ordered W0.5Mo0.5Te2, free-standing 2D crystal
functional: LDA
calculated minimum direct band gap: 1.221 eV

orthorhombic B3 Ga1 N2 P2 (space group Imm2), +1.6% biaxial strain in the (010) plane
functional: PBE+D3(BJ)
E(ε) − E(0): 6.467 meV per atom
mean in-plane stress σ∥ (positive = tensile): 4.429 GPa

rhombohedral Au2 Ba3 (space group R-3), at 2 GPa
functional: PBEsol
relative change in volume ΔV/V0: -7.087 %

Pb3HfTi2O9 (space group P4mm)
functional: PBEsol
hole effective mass (harmonic mean over directions): 0.495 m₀

orthorhombic ordered W0.5Mo0.5C (space group Pmm2), -1.6% uniaxial strain along [010]
functional: SevenNet-0 (machine-learned potential)
E(ε) − E(0): 2.822 meV per atom
σ_uniaxial (tensile > 0): -5.425 GPa

hexagonal ordered Cd0.5Zn0.5S (space group P-6m2), started as Amm2
functional: HSE06@PBE
calculated band gap Eg: 1.59 eV

monoclinic B3 O10 Sb1 Zn4 (space group Cm), +3% uniaxial strain along [100]
functional: PBE
calculated band gap Eg: 2.34 eV

monoclinic Cu2 In1 O4 Sc1 (space group P2/m)
functional: revPBE
calculated band gap Eg: 1.17 eV

orthorhombic Hf1 O4 S4 W3 (space group Cmmm), +1.5% biaxial strain in the (001) plane
functional: PBE
density of states within about 0.4 eV of the Fermi energy: 0.400 states/eV per atom
E(ε) − E(0): 6.453 meV per atom
mean in-plane stress σ∥ (positive = tensile): 4.767 GPa

trigonal zirconium germanate (space group P321), at 0.5 GPa
functional: MACE-MPA-0 (machine-learned potential)
volume: 22.1 Å³/atom
measured: ZrGeO4 (I41/a) at ambient pressure: volume 10.41 Å³/atom (diffraction)

monoclinic Ba2 La1 Nb1 O6 (space group C2/m)
functional: PBEsol
D_calc: 6.332 g/cm³
average nearest-neighbor distance: 2.167 Å
lattice parameter a: 10.43 Å
lattice parameter b: 6.038 Å
unit-cell parameter c: 6.130 Å
conventional unit-cell parameter β: 125.0 °

hexagonal Ga4 N3 P1 (space group P-6m2)
functional: HSE06@PBE
calculated minimum direct band gap: 0.951 eV

Hf1 Se1 Te1, free-standing 2D crystal, +3.6% biaxial strain in its plane
functional: PET-OMat-S (machine-learned potential)
min. optical phonon freq. at Γ (imag. as negative): 34.23 cm-1

orthorhombic Co1 Fe2 Ni4 Pt1 (space group Pmmm)
functional: optB88-vdW
remark: doubtful: it includes the strain energy of another functional's geometry
E_form: -0.09 eV/atom

hexagonal Mo1 Ni6 Si6 (space group P6/mmm), +1.2% biaxial strain in the (0001) plane
functional: PBE
remark: without LO-TO splitting
maximum zone-center phonon frequency (no LO-TO splitting): 453 cm-1

GdNi5 (space group P6/mmm)
functional: TPSS
net magnetic moment μ: 1.42 μB/atom
measured: saturation moment per atom 1.087 μB (polycrystal, 2 K, SQUID magnetometry up to 7 T)